{"formula": "TiWGe₂Si₂", "sg": "F222", "xc": "DFT (PBEsol)", "lattice constant a [angstrom]": 4.733, "lattice constant b [angstrom]": 8.373, "lattice constant c [angstrom]": 8.674, "calculated density [g/cm^3]": 8.369, "⟨d_NN⟩ [angstrom]": 2.549, "smallest interatomic separation [angstrom]": 2.530}
{"formula": "InGaSe₂", "sg": "R3m", "case": "nanosheet, 1 layer", "xc": "HSE06@PBE", "remark": "doubtful", "E_vac − E_CBM [eV]": 4.0}
{"formula": "PtCu₂ (100) surface", "sg": "C2/m", "case": "7.9 Å film", "xc": "MEAM (force field)", "E_surf [J m⁻²]": 1.9}
{"formula": "iridium diselenide (IrSe₂)", "sg": "C2/m", "xc": "PET-MAD-S 1.6 (machine-learned potential)", "formation energy [eV/atom]": -0.4}
{"formula": "FeSbO4", "sg": "I41md", "xc": "DFT (PBE)", "total magnetic moment per atom [Bohr magnetons per atom]": 0.5}
{"formula": "MnAsPO6", "sg": "P312", "xc": "MACE-MPA-0 (machine-learned potential)", "polycrystalline shear wave velocity [km s⁻¹]": 4.000, "elastic Debye temperature θ_D [K]": 608.5}
{"formula": "MgGeBr₆", "case": "tin dopant on a germanium site (Sn(Ge)) in a sheet, 1 in 4", "xc": "revPBE", "ionization potential [eV]": 7.1}
{"formula": "Be₂CdZnTe₂Se₂", "sg": "Cm", "xc": "PBE+D3(BJ)", "V/N [Å3/atom]": 23}
{"formula": "InGaAlAs3", "sg": "P3m1", "case": "(11-20) surface, 4.2 Å film", "xc": "HSE06@PBE", "ionization potential [eV]": 5.7}
{"formula": "TaWS₄", "sg": "P6̄m2", "case": "antimony dopant on a sulfur site (Sb(S)) (next to 3 W), 25% Sb", "xc": "DFT (r2SCAN)", "density of states within about 0.4 eV of the Fermi energy [states/eV per atom]": 0.626}
{"formula": "KLiNb2Se4", "sg": "P-3m1", "case": "(11-20) surface, 7.0 Å film", "xc": "DFT (PBEsol)", "E_vac − E_CBM [eV]": 3.3}
{"formula": "ThPd2Si2", "sg": "I4/mmm", "case": "(100) surface, 8.4 Å film", "xc": "DFT (PBEsol)", "density of states within about 0.2 eV of the Fermi energy [states/eV per atom]": 0.705}
{"formula": "CaCuP", "sg": "P63/mmc", "case": "(11-20) surface, 6.1 Å film", "xc": "rev-vdW-DF2", "remark": "doubtful: it includes the strain energy of another functional's geometry", "E_surf [J m⁻²]": 1.3}
{"formula": "Li₈I₇Br", "sg": "Fmmm", "case": "close pair", "xc": "DFT (r2SCAN)", "remark": "doubtful: it includes the strain energy of another functional's geometry", "pair association energy (negative favors association) [eV]": -0.019}
{"formula": "Ti₈V₂C₃N₃", "sg": "P3m1", "xc": "PET-OMAD-S (machine-learned potential)", "bulk modulus B [GPa]": 190}
{"formula": "Li₃PSe₂S₂", "sg": "Fmm2", "xc": "DFT (LDA)", "V/N [Å3/atom]": 20}
{"formula": "Ru₂CuAl₆ (100) surface", "sg": "C2/m", "case": "8.4 Å film", "xc": "WC", "remark": "doubtful: it includes the strain energy of another functional's geometry", "E_surf [J m⁻²]": 1.7}
{"formula": "rock-salt calcium sulfide (001) surface", "case": "11.3 Å film", "xc": "DFT (PBEsol)", "E_surf [J m⁻²]": 0.5}
{"formula": "Si₄Sn₃Ge", "sg": "P4̄3m", "xc": "DFT (PBEsol)", "formation energy [eV/atom]": 0.1}
{"formula": "Ba₂ZrSnO₆", "sg": "Fm3̄m", "case": "neutral oxygen monovacancy (V(O)), 40-atom cell", "xc": "HSE06@PBE", "theoretical largest gap near E_F [eV]": 3.621, "theoretical energy gap between occupied and unoccupied states [eV]": 3.621, "experimental value": "undoped BaZr0.5Sn0.5O3 (alloy, Pm-3m): band gap = 4.2 eV (UV-vis diffuse reflectance at room temperature)"}
{"formula": "disilicon dinitride oxide (Si₂N₂O)", "sg": "Cmc2₁", "case": "antimony dopant on a silicon site (Sb(Si)), 1 in 12", "xc": "HSE06@PBE", "theoretical largest gap near E_F [eV]": 2.330, "theoretical energy gap between occupied and unoccupied states [eV]": 1.478, "net μ_spin per cell [μ_B]": 1, "largest local magnetic moment (spin contribution) [μ_B]": 0.191}
{"formula": "LaRhSi₃ (100) surface", "sg": "I4mm", "case": "8.6 Å film", "xc": "SevenNet-0 (machine-learned potential)", "E_surf [J m⁻²]": 0.9}
{"formula": "VPt3", "sg": "Pm-3m", "case": "(111) surface, 8.9 Å film", "xc": "BLYP", "density of states within about 0.2 eV of the Fermi energy [states/eV per atom]": 1.183, "DOS spin polarization near E_F [%]": 59.73, "largest local magnetic moment (spin contribution) [μ_B]": 1.430}
{"formula": "Cd₃S₂Se (010) surface", "sg": "Imm2", "case": "12.6 Å film", "xc": "SCAN", "E_vac − E_CBM [eV]": 4.4}